First-principles data

* δ′-dititanium nitride: revTPSS density of electronic states g(E) within roughly 0.2 eV on either side of the Fermi level 0.454 states/eV per atom
* In5Cl9 (R-3c), at 1.5 GPa: vdW-DF2 theoretical direct band gap 2.623 eV
* ordered AlSb0.75P0.25 (P-43m, cubic), P-42m-type ordering: SCAN energy relative to the P-43m ordering 0.000 meV per atom
* Cd2Hg2Cl3I5 (Pmm2, orthorhombic), +3% biaxial strain parallel to (001): PBE+D3(BJ) lattice constant a 4.439 Å, cell parameter along the b axis 4.519 Å, c-axis length 21.08 Å, ρ_calc 5.369 g/cm3, average nearest-neighbor distance 2.713 Å, shortest Cd–neighbor distance in the first coordination shell 2.533 Å
* Ti5CN4 (C2/m), -2% biaxial strain in the (001) plane: DFT (PBEsol) cell volume per atom 9.1 Å^3/atom
* Li3AgF4 (R-3m, rhombohedral): SevenNet-l3i5+D3(BJ) (machine-learned potential) minimum optical phonon frequency ω_min at the Γ point (imaginary modes negative) 55.55 cm⁻¹
* TlGaTe2 (P-6m2): vdW-DF density of electronic states g(E) within roughly 0.2 eV on either side of the Fermi level 0.096 states/eV per atom
* Ti6VC2N5 (R3m), +1.5% biaxial strain in the (0001) plane: GFN1-xTB (tight binding) E(ε) − E(0) 6.174 meV per atom, avg. in-plane stress (+ = tension) 6.708 GPa
* Ti4MoCN4 (R3m, rhombohedral): DFT (PBE) ρ_calc 6.027 g/cm3, average nearest-neighbor distance 2.121 Å, lattice constant a 3.016 Å, c-axis length 37.31 Å, average distance from the Mo site to its 6 nearest neighbors 2.189 Å
* MgCdZn2O4 (P3m1, trigonal), -0.5% biaxial strain parallel to (0001): DFT (LDA) hole effective mass (harmonic mean over directions) 0.373 m₀
* ordered GaSe0.25S0.75 (P3m1, trigonal): PBE0@PBE theoretical band gap 2.78 eV
* SrAs2O6 (P-31m, trigonal), using the CaAs2O6 cell parameters: DFT (r2SCAN) second-order elastic constant C33 195.6 GPa, second-order elastic constant C44 79.47 GPa, Poisson's ratio (Voigt–Reuss–Hill average) 0.306, longitudinal acoustic velocity (polycrystalline average) 7.307 km s⁻¹, transverse wave speed cT in a polycrystalline solid 3.866 km s⁻¹, Debye temperature derived from elastic moduli 569.4 K
* AgCu3O8 (Amm2): PBE+D3(BJ) density of electronic states g(E) within roughly 0.4 eV on either side of the Fermi level 0.614 states/eV per atom
* SrNbSbS6 (P312, trigonal), -3% uniaxial strain parallel to [0001]: DFT (PBEsol) cell volume per atom 24.4 Å^3/atom
* Cu2SiO3 (Cmc21, orthorhombic): DFT (PBE) cell volume per atom 12.6 Å^3/atom
* CdSnSbBi (R3m, rhombohedral): PW91 theoretical band gap 0.00 eV
* B-diniobium pentoxide, -1.5% uniaxial strain parallel to [100]: DFT (PBEsol) electron band mass 1.23 m₀; vs measured: Nb2O5 (α): electron mass 4 m_e (oxygen-deficient, n-type, Seebeck effect)
* FeCo2Te4 (C2/m, monoclinic): r²SCAN+rVV10 (remark: doubtful) cell volume per atom 20.3 Å^3/atom
* LuGaO3 (C2/m, monoclinic): SevenNet-0 (machine-learned potential) cell volume per atom 13.2 Å^3/atom
* Co3InSnS2 (R-3m), +3% biaxial strain in the (11-20) plane, other dimensions held: DFT (PBE) average nearest-neighbor distance 2.335 Å, shortest Sn–neighbor distance in the first coordination shell 2.652 Å, longest Sn–neighbour distance in the first coordination sphere 2.712 Å
* CoCuSbP (P3m1), +1% biaxial strain in the (11-20) plane: RPBE density of electronic states g(E) within roughly 0.2 eV on either side of the Fermi level 0.553 states/eV per atom, mean Fermi speed 4.818 10⁵ m/s, E(ε) − E(0) 1.275 meV per atom, avg. in-plane stress (+ = tension) 1.226 GPa
* epsilon-bismuth sesquioxide, +0.5% biaxial strain parallel to (100): DFT (PBEsol) longest Bi–neighbour distance in the first coordination sphere 2.537 Å, out-of-plane strain normal to (100) -0.546 %
* ordered Hf0.5Zr0.5O2 (P21, monoclinic), (001) plane strained biaxially by +2.4%, remaining dimensions unchanged: DFT (PBE) theoretical direct band gap 4.136 eV
* CdZn2S2Se (I-4m2), -1% uniaxial strain along [100]: DFT (r2SCAN) theoretical band gap 1.83 eV
* Cr2VWMn4 (R-3m, rhombohedral): PET-OMat-S (machine-learned potential) minimum optical phonon frequency ω_min at the Γ point (imaginary modes negative) 118.9 cm⁻¹
* ordered Ga0.75Al0.25N (Pm, monoclinic), (001) plane strained biaxially by -2.25%, remaining dimensions unchanged: GFN1-xTB (tight binding) E(ε) − E(0) 10.12 meV per atom, avg. in-plane stress (+ = tension) -5.925 GPa
* CdHgSSe (P3m1, trigonal), (0001) plane strained biaxially by -3%, remaining dimensions unchanged: DFT (PBEsol) (remark: without LO-TO splitting) highest phonon wavenumber at q = 0 (without LO–TO splitting) 284 cm⁻¹
* CrCo3Tl2Se4 (P-4m2, tetragonal): rev-vdW-DF2 (remark: doubtful) density of electronic states g(E) within roughly 0.2 eV on either side of the Fermi level 0.516 states/eV per atom, electron spin polarization in an energy window around EF 40.68 %, maximum site-projected spin moment 2.593 μ_B
* NaCd (Pmmn, orthorhombic), -2.4% uniaxial strain parallel to [100]: DFT (PBEsol) longest Na–neighbour distance in the first coordination sphere 3.463 Å, mean ε_trans 0.549 %
* cubic perovskite SrTaO3: DFT (PBE) (remark: doubtful) density of electronic states g(E) within roughly 0.2 eV on either side of the Fermi level 0.237 states/eV per atom
* Hf4CN3 (C2/m, monoclinic), C2/m starting geometry (form 2): DFT (PBEsol) theoretical band gap 0.00 eV
* Cu3Au-type PdCu3, -1% biaxial strain parallel to (111): r²SCAN+SOC cell volume per atom 12.2 Å^3/atom; vs measured: unstrained PdCu3 (Pm-3m): volume 12.56 Å³/atom (diffraction)